Computed values

DFT-r2SCAN gives zinc blende HgS a mean atomic volume of 26 A^3/atom. When it is measured, the volume is 25.05 Å³/atom (diffraction).

DFT-HSE06 gives chalcopyrite ZnGeAs₂ a mean atomic volume of 23 A^3/atom. In the lab, it shows a volume of 22.40 Å³/atom (diffraction).

MACE-MPA-0 (machine-learned potential) predicts that MnFe₃PtNi (No. 25) (at 2.5 GPa) has a mean atomic volume of 12 A^3/atom.

CHGNet 0.3.0 (machine-learned potential) predicts that L12 TiCo₃ has a mean atomic volume of 12 A^3/atom. Experimentally, it has a volume of 11.80 Å³/atom (diffraction).